β-Si$_{3}$N$_{4}$, +3.6% axial strain in the [1$\bar{1}$00] direction by GFN1-xTB (tight binding) → V/N 11.5 Å³ per atom [observed: unstrained Si3N4 (P63/m): volume = 10.39 Å³/atom (200 K, diffraction)]
monoclinic Mg$_{4}$HfSiO$_{8}$ in C2/m, under 4 GPa pressure by r2SCAN meta-GGA → m$_{e}$* 0.47 m₀
trigonal AgMnFeF$_{6}$ in P321 by r2SCAN meta-GGA → magnetic moment per atom 0.00 μ_B/atom
CdZnSSe in P3m1, on the lattice of HgZnSSe by DFT (PBEsol) → lowest zone-centre optic mode frequency (negative when imaginary) 45.97 1/cm
Cs2CaH2Cl2 in P4/mmm by DFT-LDA (remark: without LO-TO splitting) → highest-frequency Γ mode without LO–TO splitting 928 1/cm
cubic LiAg$_{2}$Sn in Pm$\bar{3}$m by DFT (PBEsol) → theoretical band gap 0.00 eV
monoclinic ordered ZnS$_{0.75}$Se$_{0.25}$ in Pm, +1.5% axial strain in the [001] direction by Stillinger-Weber (force field) → energy relative to the unstrained structure 1.250 meV atom⁻¹, longitudinal stress in uniaxial tension (+) or compression (−) 1.302 GPa
rhombohedral ordered In$_{0.4}$Ga$_{0.6}$N in R3m by PET-OMat-S+D3(BJ) (machine-learned potential) (remark: without LO-TO splitting) → highest-frequency Γ mode without LO–TO splitting 694 1/cm
Cu4ClI3 in Cm by GFN1-xTB (tight binding) → m$_{e}$* 0.23 m₀
hexagonal V$_{4}$CP$_{2}$ in P$\bar{6}$2m by PET-OMAD-S (machine-learned potential) → V/N 11.5 Å³ per atom
orthorhombic FeSe in Cmme, (001) in-plane biaxial strain of +0.75% by rVV10 → DOS near E$_{F}$ (about ±0.4 eV) 0.656 states/eV per atom, highest spin moment of any atom 1.925 Bohr magnetons, energy relative to the unstrained structure 0.366 meV atom⁻¹, average in-plane stress (σ$_{xx}$ + σ$_{yy}$)/2 (tensile > 0) 0.474 GPa
trigonal Sc$_{5}$NiN$_{6}$ in P$\bar{3}$m1 by PET-OMat-S (machine-learned potential) → lowest zone-centre optic mode frequency (negative when imaginary) 34.14 1/cm
orthorhombic Cs$_{2}$Pb$_{2}$Cl$_{3}$IBr$_{2}$ in Pmm2, (001) in-plane biaxial strain of +1% by DFT (PBE) → hole effective mass (harmonic mean over directions) 0.178 m₀
trigonal PtSeS in P3m1 by r²SCAN+D3(BJ) → V/N 19.8 Å³ per atom
tetragonal Ba$_{3}$HfTi$_{2}$O$_{9}$ in P4mm, (001) in-plane biaxial strain of -2.4% by DFT (PBE) → V/N 13.8 Å³ per atom
monoclinic ordered Hf$_{0.5}$Ti$_{0.5}$O$_{2}$ in Pc, -1% axial strain in the [100] direction by DFT (PBE) → energy relative to the unstrained structure 0.950 meV atom⁻¹, longitudinal stress in uniaxial tension (+) or compression (−) -2.569 GPa